Q: What does r2SCAN give for Sr8AuGa2 (Cm)?
A: The field gradient Vzz (Au) is 18.2 ×10²¹ V/m², the field gradient's asymmetry (Au) is 1, the quadrupole coupling size (Au) is 241 MHz, the highest NQR line (Au) is 139 MHz and the field gradient's asymmetry (Ga) is 0.32.

Task: estimate the DD-RSH-CAM result for an arsenic antisite on the aluminum site in Al4Sb3As (P-43m).
Answer: transition level above valence band (+2/+1) 0.31 eV and transition level above valence band (+1/0) 0.71 eV

Task: estimate the r2SCAN result for Sc3FeGa3Sn2 (P-62m) (remark: The state that began with all its spins parallel has lost its moments, and lies 38 meV per spin above this order in r2SCAN, which is far less than parallel spins do in the model. So its spins don't follow the model, and none of these values can be relied on).
Answer: mean spins by Hirshfeld partitioning (Fe) 1.41 μB

Task: estimate the r2SCAN result for triclinic Ca2P2O7·2H2O (at 300 K).
Answer: heat capacity weighted anharmonic linewidth percent of frequency 3.0

Q: What does r2SCAN give for Sr8MgGa2 (C2/m)?
A: The field gradient Vzz (Mg) is -0.46 ×10²¹ V/m², the field gradient's asymmetry (Mg) is 0.56, the quadrupole coupling size (Mg) is 2.21 MHz, the highest NQR line (Mg) is 0.628 MHz and the field gradient's asymmetry (Ga) is 0.46.

Task: estimate the r2SCAN+rVV10 and r2SCAN result for MgCdSn2As4 (I-4).
Answer: hole polaron mass 0.34 m_e

Q: What does r2SCAN give for HfRuRhSn (I-4m2)?
A: The electrons per atom (filled shells, Hf 5d) is 2.9, the band centre from the Fermi level (filled shells, Hf 5d) is -3.28 eV, the electrons per atom (filled shells, Ru 4d) is 7.5, the band centre from the Fermi level (filled shells, Ru 4d) is -2.51 eV, the electrons per atom (filled shells, Rh 4d) is 8.4 and the band centre from the Fermi level (filled shells, Rh 4d) is -3.21 eV.

Experimentally, Fe3Al2Si3 (P-1) has a band gap of 0.18 eV (polycrystal, Arrhenius plot of resistivity).
Q: What does GW (G0W0 from r2SCAN) give for Fe3Al2Si3 (P-1)?
A: The computed least direct gap is 0.55 eV, the quasiparticle weight at valence top is 0.72 and the quasiparticle weight at conduction bottom is 0.67.

Task: estimate the r2SCAN result for MgS (P63mc).
Answer: rms displacement at 298 K (Mg, c) 0.113 Å, rms displacement at 298 K (Mg, perpendicular to c) 0.110 Å, rms displacement at 298 K (S, c) 0.106 Å and rms displacement at 298 K (S, perpendicular to c) 0.105 Å

Task: estimate the r2SCAN with HSE06 band edges result for a native tungsten interstitial in ScWN3 (R3c) (remark: further charges may be stable).
Answer: classical barrier to nonradiative capture (hole capture at charge +4) 0.57 eV

Q: What does r2SCAN with HSE06 band edges give for substitutional molybdenum on the vanadium site in alpha-Mg2V2O7 (P2_1/c) (site 4e at 0.36 0.74 0.03, in the growth that favours it most) (remark: further charges may be stable)?
A: The formation energy with Fermi level in mid gap is -0.12 eV.

Task: estimate the r2SCAN+rVV10 with HSE06 band edges result for tetragonal yttrium disilicide (103) on top of rhombohedral GST124 (0001) (remark: this method failed a lab check: a barrier's change between two metals on one substrate).
Answer: electron barrier -0.09 eV and hole barrier 0.22 eV

Q: What does r2SCAN give for the 197Au Mössbauer spectrum of Mg8AuAl2 (Immm)?
A: The quadrupole splitting (Au) is -0.75 mm/s, the field gradient Vzz (Au) is -6.77 ×10²¹ V/m² and the field gradient's asymmetry (Au) is 0.51.

As measured, Cu3TaSe4 (P-43m) has a band gap of 2.43 eV (powder, optical absorption).
Task: estimate the GW (G0W0 from r2SCAN) result for sulvanite-type Cu3TaSe4.
Answer: computed least direct gap 3.11 eV, computed band gap with spin-orbit coupling 2.62 eV and computed least direct gap with spin-orbit coupling 3.08 eV

Task: estimate the r2SCAN result for a neutral indium vacancy in Ba3Zn5In2O11 (F-43m) (In-rich) (remark: ends as Zn on In's site beside a vacancy of Zn).
Answer: formation energy 8.1 eV

Task: estimate the r2SCAN+rVV10 result for the cubic boron phosphide (100)/layered antiperovskite Na4OI2 (001) interface.
Answer: shortest distance across 3.12 Å and interface dipole 0.63 eV

Task: estimate the r2SCAN with HSE06 band edges result for substitutional lanthanum on the barium site in BaIn2O4 (P2_1/m) (in the growth that favours it most) (remark: further charges may be stable).
Answer: formation energy with Fermi level at valence band top (charge +1) -2.09 eV and formation energy with Fermi level at valence band top (charge 0) 1.58 eV

Q: What does r2SCAN give for HfNiPt (P4/nmm)?
A: The field gradient Vzz (Pt) is -7.81 ×10²¹ V/m² and the field gradient's asymmetry (Pt) is 0.00.

Task: estimate the r2SCAN+SOC result for Zr2VAg (P4/mmm).
Answer: magnetic anisotropy constant 0.086 MJ/m³ and magnetic anisotropy energy 0.042 meV per magnetic atom

Task: estimate the r2SCAN result for Sc8Ni2Au (C2/m).
Answer: quadrupole coupling size (Au) 298 MHz and highest NQR line (Au) 158 MHz

Q: What does r2SCAN+SOC give for Rb2EuCl4 (I4/mmm)?
A: The orbital moments (spins along c, Eu) is -0.003 μB and the orbital moments (spins along a, Eu) is 0.001 μB.

Task: estimate the r2SCAN+SOC result for V2Se3 (C2/c).
Answer: orbital moments (spins along [0.55 0 1], V) -0.022 μB

Task: estimate the r2SCAN+rVV10 result for V5S8 (P312).
Answer: elastic constant (C44) 40.4 GPa

Task: estimate the r2SCAN result for Hg3S2F2 (I2_13).
Answer: rms displacement along one axis at 0 K (Hg) 0.044 Å, rms displacement along one axis at 0 K (S) 0.052 Å and rms displacement along one axis at 0 K (F) 0.085 Å

Q: What does r2SCAN give for GaAlS3 (Cc)?
A: The rms displacement along one axis at 298 K (Ga) is 0.098 Å, the rms displacement along one axis at 298 K (Al) is 0.097 Å and the rms displacement along one axis at 298 K (S) is 0.104 Å.

Task: estimate the r2SCAN+SOC result for BaNiTiS3 (Cmcm).
Answer: magnetic anisotropy constant 0.034 MJ/m³ and magnetic anisotropy energy 0.013 meV per magnetic atom

Q: What does r2SCAN+rVV10 give for the silica (001) (I-42d)/cubic lead sulfide (100) interface?
A: The work of separation is 0.62 J/m² and the interface dipole is 1.03 eV.

Q: What does r2SCAN shifted to the HSE06 gap give for AgCd(SO4)2 (C2/m)?
A: The direct absorption at 589 nm is 20 per μm.

Task: estimate the r2SCAN result for the 193Ir Mössbauer spectrum of Sc2NiIr (P4/mmm).
Answer: quadrupole splitting (Ir) 1.07 mm/s, field gradient Vzz (Ir) 6.92 ×10²¹ V/m² and field gradient's asymmetry (Ir) 0.00

Task: estimate the r2SCAN+U result for Ag3Ni3PdO8 (C2/m).
Answer: energy above hull 36 meV/atom

Task: estimate the r2SCAN+rVV10 result for RbKAuSb (Ama2).
Answer: field gradient Vzz (Au) -49.1 ×10²¹ V/m², field gradient's asymmetry (Au) 0.01, quadrupole coupling size (Au) 649 MHz and highest NQR line (Au) 324 MHz

Task: estimate the r2SCAN+SOC result for Y2FeCoSi2 (P-4m2).
Answer: magnetic anisotropy constant 0.12 MJ/m³ and magnetic anisotropy energy 0.041 meV per magnetic atom